Computed values

formula & symmetry & system & experimental value & method & result \\
\hline
Y$_{2}$O$_{2}$Se (yttrium oxyselenide) & I4/mmm & under 1.5 GPa & - & GGA-PBEsol & lattice constant a 3.771 Å; lattice constant c 11.87 Å; density 5.683 g/cm³; mean distance to the nearest neighbour 2.404 Å; shortest distance from Se to its first shell of neighbours 3.242 Å; longest distance from Se to its first shell of neighbours 4.089 Å \\
T-lanthanum copper oxide & I4/mmm & - & a = 3.79, c = 13.19 Å (K2NiF4 type, oxygen excess delta, non-superconducting); La2CuO4 (Cmce): density = 7.03 g/cm³ (single crystal, annealed in N2) & GGA-PBEsol & lattice constant a 3.771 Å; lattice constant c 13.05 Å; density 7.257 g/cm³; mean distance to the nearest neighbour 2.127 Å \\
NaCo3Ge2 & P6/mmm, No. 191 & - & - & GGA-PBE & lattice constant a 5.190 Å; lattice constant c 3.749 Å \\
PtNiSi & P63/mmc & at 7.5 GPa & - & GGA-PBEsol & lattice constant a 3.946 Å; lattice constant c 5.356 Å; density 12.96 g/cm³; mean distance to the nearest neighbour 2.400 Å; shortest distance from Ni to its first shell of neighbours 2.279 Å; longest distance from Ni to its first shell of neighbours 2.279 Å \\
h-boron nitride & P6$_{3}$/mmc & under 4.5 GPa & BN (hexagonal, P63/mmc) at ambient pressure: a = 2.51, c = 6.69 Å (293 K), density = 2.27 g/cm³ (theoretical density) & rev-vdW-DF2 & lattice constant a 2.500 Å; lattice constant c 6.044 Å; density 2.520 g/cm³; mean distance to the nearest neighbour 1.443 Å; shortest distance from N to its first shell of neighbours 1.443 Å; longest distance from N to its first shell of neighbours 1.443 Å \\
ZrTa$_{2}$Si$_{2}$Ge & Cmmm & under 15 GPa & - & GGA-PBE & lattice constant a 3.605 Å; lattice constant b 4.570 Å; lattice constant c 11.33 Å; density 10.36 g/cm³; mean distance to the nearest neighbour 2.581 Å \\
Hg$_{2}$GaAlO$_{4}$ & P2/m & under 7.5 GPa & - & GGA-PBE & lattice constant a 5.103 Å; lattice constant b 2.938 Å; lattice constant c 6.842 Å; density 9.361 g/cm³; mean distance to the nearest neighbour 2.032 Å; mean distance from the Hg site to its 2 nearest neighbours 2.348 Å \\
Ti3SiSe8 & C2/m & - & - & GGA-PBEsol & lattice constant a 11.06 Å; lattice constant b 7.130 Å; lattice constant c 6.265 Å; density 5.404 g/cm³; mean distance to the nearest neighbour 2.479 Å; β of the conventional cell 90.96 ° \\
GaS & R3m & +2.4% uniaxial strain along [0001] & unstrained GaS (3-layer polytype, R3m): a = 3.601, c = 23.38 Å (powder, X-ray diffraction); unstrained GaS (hexagonal, P63/mmc): density = 3.75 g/cm³ & PBE+D3(BJ) & lattice constant a 3.583 Å; lattice constant c 23.57 Å; density 3.869 g/cm³; mean distance to the nearest neighbour 2.341 Å; shortest distance from S to its first shell of neighbours 2.341 Å; longest distance from S to its first shell of neighbours 2.342 Å \\
TaVS$_{5}$ & I4mm & under 0.5 GPa & - & GGA-PBE & lattice constant a 6.313 Å; lattice constant c 11.09 Å; density 2.947 g/cm³; mean distance to the nearest neighbour 2.229 Å; shortest distance from Ta to its first shell of neighbours 2.256 Å; longest distance from Ta to its first shell of neighbours 2.353 Å \\
MnS2 & Pnma & -0.8% biaxial strain in the (001) plane & unstrained MnS2 (Pa-3): density = 3.463 g/cm³ (specific gravity relative to water) & GGA-PBEsol & lattice constant a 11.36 Å; lattice constant b 3.236 Å; lattice constant c 5.060 Å; density 4.254 g/cm³; mean distance to the nearest neighbour 2.238 Å; shortest distance from S to its first shell of neighbours 2.210 Å \\
CaB2SnO6 & R-3 & at 16 GPa & CaB2SnO6 (nordenskioldine, dolomite type, R-3) at ambient pressure: a = 4.857, c = 16.066 Å, density = 4.2 g/cm³ (measured specific gravity) & GGA-PBE & lattice constant a 4.813 Å; lattice constant c 15.19 Å; density 4.519 g/cm³; mean distance to the nearest neighbour 1.525 Å; shortest distance from Ca to its first shell of neighbours 2.268 Å; longest distance from Ca to its first shell of neighbours 2.268 Å \\
Sc$_{3}$InAl$_{2}$N$_{6}$ & C2 & - & - & r²SCAN & lattice constant a 5.392 Å; lattice constant b 9.281 Å; lattice constant c 5.404 Å; density 5.051 g/cm³; mean distance to the nearest neighbour 2.126 Å; β of the conventional cell 109.5 ° \\
Cu$_{3}$VSe$_{2}$S$_{2}$ & Cmm2 & - & - & r²SCAN & lattice constant a 7.618 Å; lattice constant b 7.889 Å; lattice constant c 5.476 Å; density 4.679 g/cm³; mean distance to the nearest neighbour 2.267 Å; shortest distance from Se to its first shell of neighbours 2.342 Å \\
Hf$_{2}$SnSe$_{6}$ & Immm & - & - & GGA-PBE & lattice constant a 4.869 Å; lattice constant b 6.812 Å; lattice constant c 13.33 Å; density 7.130 g/cm³; mean distance to the nearest neighbour 2.795 Å; shortest distance from Se to its first shell of neighbours 2.723 Å \\
LuRhCo & Imma & -3% biaxial strain in the (001) plane & - & GGA-PBEsol & lattice constant a 4.727 Å; lattice constant b 5.102 Å; lattice constant c 7.415 Å; density 12.51 g/cm³; mean distance to the nearest neighbour 2.579 Å; shortest distance from Rh to its first shell of neighbours 2.542 Å \\